First-principles data

When zinc-blende CdSe in F-43m is calculated with vdW-DF-C09, the volume is 28.5 Å³/atom. Experiment gives CdSe (P63mc) a volume of 28.05 Å³/atom (diffraction).
When ZrSnSe₄ in P3̄m1 (biaxially strained by +2% in the (0001) plane) is calculated with r²SCAN+D3(BJ), the volume is 26.6 Å³/atom.
We ran vdW-DF-cx on PbSnS₂ in Pmc2₁ and found that its volume is 25.2 Å³/atom.
We ran PBE+D3(BJ) on CaCuSnO₄ in I4mm and found that its volume is 12.1 Å³/atom.
We ran GLLB-SC on ordered In₀.₅Al₀.₅Sb in P3m1 (uniaxially strained by +2% along [112̄0], zero transverse strain) and found that its calculated smallest direct gap is 0.716 eV.
We ran HSE06@PBE on YLuSi₂O₇ in C2 (biaxially strained by +0.8% in the (001) plane) and found that its calculated smallest direct gap is 6.439 eV.
We ran GGA-PBE on BeZnS₂ in P3m1 and found that its hole mass (harmonic mean over directions) is 0.563 m_e, its shear modulus (Hill average) is 43.06 GPa, its Young's modulus (Hill average) is 109.2 GPa, its elastic constant C11 is 133.2 GPa and its elastic constant C12 is 51.06 GPa.
We ran GGA-PBEsol on PtPb₄ in P4/nbm (biaxially strained by -2.25% in the (100) plane) and found that its lattice constant c is 5.751 Å, its density is 13.11 g/cm³, its mean distance to the nearest neighbour is 2.875 Å, its shortest distance from Pb to its first shell of neighbours is 2.875 Å, its longest distance from Pb to its first shell of neighbours is 3.739 Å and its strain normal to the (100) plane is 2.414 %. As measured, unstrained PtPb4 (P4/nbm) has a = 6.66, c = 5.97 Å.
When a 2D slab of Si₃H is calculated with BLYP, the ionization energy is 4.55 eV.
We ran DFT-LDA on LaYTi₂O₆ in P3̄m1 (remark: doubtful) and found that its density of states within about 0.2 eV of the Fermi level is 0.438 states/eV per atom.
We ran revPBE on beta′-AgZn in Pm3̄m and found that its density of states within about 0.2 eV of the Fermi level is 0.250 states/eV per atom and its mean Fermi velocity is 14.11 10⁵ m/s.
We ran PBE+D3(BJ) on PdS₂ in Pbca ([001] axis strained uniaxially by -2%) and found that its lattice constant a is 5.542 Å, its lattice constant b is 5.600 Å, its lattice constant c is 6.938 Å, its density is 5.261 g/cm³ and its longest distance from S to its first shell of neighbours is 2.351 Å. Measurements on PdS2 (Pbca) find a = 5.46, b = 5.541, c = 7.531 Å (powder, on the paper's own axes). Measurements on unstrained PdS2 (Pbca) find a density of 4.75 g/cm³.